Calculated properties

With DFT-PBE, we obtain for tetragonal AgCaNi2 (I41/amd) a largest local magnetic moment (spin contribution) of 0.000 μ_B.
With DFT (r2SCAN), we obtain for monoclinic AlAs2B (Cm) a V/N of 18.0 Å^3/atom.
With PET-OMat-S (machine-learned potential), we obtain for monoclinic B8CrW (C2/m) an E_f of -0.16 eV per atom.
With DFT-PBE, we obtain for cubic InO6Sr2Ta (Fm-3m) a density ρ of 6.702 g/cc, a mean nearest-neighbor separation of 2.189 Å, an a-axis length of 8.252 Å and a min. NN distance for In of 2.138 Å. As measured, it has a = 8.212 Å (diffraction).
Calculations on trigonal Al2LaO6Sc (P-3m1) with MACE-MPA-0 (machine-learned potential) yield a V/N of 12.0 Å^3/atom.
With DFT-PBE, we obtain for trigonal ClPb2Sb (P3m1) a theoretical energy gap of 0.43 eV.
With PET-OMAD-S (machine-learned potential), we obtain for monoclinic Pb5S4Se2Sn (C2/m) (uniaxially strained by +1.5% along [010]) a total energy per atom referenced to zero strain of 0.811 meV/atom and an applied uniaxial stress (σ > 0 for tension) of 0.651 GPa.
Calculations on Cr3MnP4O16 (Pm) with PBE+U yield an a-axis length of 4.805 Å, a length of lattice vector b of 5.807 Å, a lattice parameter c of 9.863 Å and a conventional unit cell angle β of 90.80 degrees.
With RPBE, we obtain for PbFCl-type BaClH a lowest zone-centre optic mode frequency (negative when imaginary) of 70.86 cm-1, a direction-averaged optical dielectric constant of 3.384, a n_avg (long-wavelength limit, mean over directions) of 1.840 and an optical birefringence (extraordinary minus ordinary) of -0.022.
With PET-OMat-S (machine-learned potential), we obtain for monoclinic AlAuB7Ir3 (Pm) a bulk modulus B0 of 215 GPa.
Calculations on InP with DFT (r2SCAN) yield a theoretical Eg (direct) of 1.020 eV. When it is measured, the band gap is 1.34 eV (zincblende, 298 K, direct).
With DFT-PBEsol, we obtain for orthorhombic PtRe2RuSi2 (Pmn21) an a-axis length of 3.943 Å, a length of lattice vector b of 5.850 Å, a lattice parameter c of 7.092 Å, a density ρ of 14.71 g/cc, a mean nearest-neighbor separation of 2.356 Å and a distance from rhenium to the closest atom in its first coordination shell of 2.414 Å.
With DFT (LDA), we obtain for gamma′-AlNi3 (under 12 GPa pressure) (remark: doubtful: the smearing may have much effect on the result) a net magnetization of 0.00 μB/atom. Experimentally, AlNi3 (L12, Pm-3m) at ambient pressure has a saturation moment per atom of 0.0575 μB.
Calculations on trigonal IPSn (P3m1) with vdW-DF2 (remark: without LO-TO splitting) yield an ω_max(Γ) of 246 cm-1.
With PET-OMAD-S (machine-learned potential), we obtain for hexagonal AlC4SnTa6 (P-6m2) a lowest zone-centre optic mode frequency (negative when imaginary) of 38.74 cm-1.
Calculations on monoclinic O6Si2Sn (C2) with rigid-ion Morse (force field) yield a V/N of 14.8 Å^3/atom.